3C-SiC (space group F$\bar{4}$3m, No. 216), -0.5% [001] uniaxial strain by PBE+D3(BJ) => mean atomic volume 10.3 Å³/atom [observed: unstrained SiC (F-43m): volume = 10.35 Å³/atom (diffraction)]
ordered In$_{0.8}$Ga$_{0.2}$Bi (space group R3m, No. 160) by PBE+D3(BJ) => mean atomic volume 37.7 Å³/atom
GeSc4Te7 (space group P-3m1), -1.6% biaxial strain in the (0001) plane by rev-vdW-DF2 => mean atomic volume 28.5 Å³/atom
α2-Ti$_{3}$Ga by r2SCAN meta-GGA => mean atomic volume 16.2 Å³/atom [observed: volume = 16.54 Å³/atom (diffraction)]
GaAlNP (space group Pmc2$_{1}$, No. 26), biaxially strained by +0.75% in the (001) plane by DFT (PBEsol) => mean atomic volume 15.2 Å³/atom
Rb$_{2}$NiF$_{6}$ (space group Fm$\bar{3}$m, No. 225) by PET-OMat-S (machine-learned potential) => mean atomic volume 17.6 Å³/atom [observed: volume = 16.83 Å³/atom (diffraction)]
Hf$_{2}$Ni$_{3}$Si$_{4}$ (space group Cmce, No. 64), biaxially strained by +3% in the (001) plane by DFT (PBE) => mean atomic volume 14.1 Å³/atom
TiNbCN (space group Cm, No. 8) by r2SCAN meta-GGA => mean atomic volume 10.4 Å³/atom
SrPbTi$_{2}$O$_{6}$ (space group P4/mmm, No. 123), at 12 GPa by DFT (PBE) => mean atomic volume 11.6 Å³/atom
Zn2SeTe (space group P-4m2) by PET-MAD-S 1.6+D3(BJ) (machine-learned potential) => mean atomic volume 25.1 Å³/atom
PbSnSSe (space group Amm2, No. 38) by PET-OMat-S (machine-learned potential) => mean atomic volume 27.8 Å³/atom
wurtzite ZnO, -1% [1$\bar{1}$00] uniaxial strain by r2SCAN+D3(BJ)-ATM => mean atomic volume 11.7 Å³/atom [observed: unstrained ZnO (P63mc): volume = 11.90 Å³/atom (293 K, diffraction)]
Sr$_{3}$NiNb$_{2}$O$_{9}$ (space group P$\bar{3}$m1, No. 164) by PBE+U => mean atomic volume 13.3 Å³/atom
Ti$_{3}$Nb$_{2}$VN$_{6}$ (space group Amm2, No. 38) by r2SCAN meta-GGA => mean atomic volume 9.8 Å³/atom
ZnSnO$_{2}$ (space group Imma, No. 74) by r2SCAN meta-GGA => mean atomic volume 17.3 Å³/atom
Pb$_{2}$LaVO$_{6}$ (space group Pmm2, No. 25) by DFT (PBEsol) => mean atomic volume 16.4 Å³/atom
rock-salt CdS (space group Fm-3m) by r2SCAN+D3(BJ) => mean atomic volume 20.0 Å³/atom [observed: CdS (F-43m): volume = 24.81 Å³/atom (diffraction)]
Cs2ClBr (space group C2/m), +0.8% biaxial strain in the (001) plane by PET-OMat-S (machine-learned potential) => mean atomic volume 47.9 Å³/atom
Sc$_{2}$Ge$_{2}$S$_{5}$ (space group P$\bar{3}$m1, No. 164) by rev-vdW-DF2 => mean atomic volume 20.7 Å³/atom
Pb$_{2}$ZrTiO$_{6}$ (space group Pmm2, No. 25), biaxially strained by +2.4% in the (001) plane by DFT (PBE) => mean atomic volume 14.4 Å³/atom
In$_{3}$P$_{2}$As (space group P3m1, No. 156), biaxially strained by -0.5% in the (0001) plane by DFT (PBEsol) => mean atomic volume 26.1 Å³/atom
ordered Na$_{0.25}$Rb$_{0.75}$H (space group Pmmm, No. 47) by CHGNet 0.3.0 (machine-learned potential) => mean atomic volume 23.5 Å³/atom
GdLaNi$_{4}$ (space group F$\bar{4}$3m, No. 216) by PET-OMat-S (machine-learned potential) => mean atomic volume 16.0 Å³/atom
rutile-type VF$_{2}$ by MACE-MPA-0 (machine-learned potential) => mean atomic volume 13.0 Å³/atom [observed: volume = 12.44 Å³/atom (diffraction)]
Sn5Ge4Si (space group R3m) by DFT (PBEsol) => mean atomic volume 28.3 Å³/atom
Mn$_{3}$CoPdNi (space group P4mm, No. 99) by PET-OMat-S (machine-learned potential) => mean atomic volume 13.0 Å³/atom
trigonal SbVAs2Cl2 (space group P3m1) by PBE+D3(BJ) => mean atomic volume 20.7 Å³/atom
CoPtSi2 (space group P21), +2.25% biaxial strain in the (010) plane by DFT (PBEsol) => mean atomic volume 12.7 Å³/atom
Au$_{3}$Cu$_{3}$Sn$_{2}$ (space group R$\bar{3}$m, No. 166) by PW91 => mean atomic volume 17.5 Å³/atom
wurtzite BN, +1.2% [1$\bar{1}$00] uniaxial strain by PET-OMAD-S (machine-learned potential) => mean atomic volume 5.9 Å³/atom [observed: unstrained BN (F-43m): volume = 5.91 Å³/atom (diffraction)]
ordered In$_{0.5}$Al$_{0.5}$N (space group P3m1, No. 156) by DFT (PBEsol) => mean atomic volume 12.9 Å³/atom
Tl$_{2}$SbBi (space group P4/mmm, No. 123), at 6 GPa by r2SCAN+D3(BJ) => mean atomic volume 26.9 Å³/atom